{"formula": "tetragonal Al2Se5", "sg": "I4/m, No. 87", "xc": "DFT-PBEsol", "static ε_r": 20}
{"formula": "tetragonal Sr2PbO4", "sg": "I4/mmm, No. 139", "case": "in the unit cell of Sr2GeO4", "xc": "DFT (LDA)", "computed E_g [eV]": 1.8, "expt.": "unstrained Sr2PbO4 (orthorhombic Pbam): band gap = 1.75 eV (powder, 300 K, UV-Vis diffuse reflectance)"}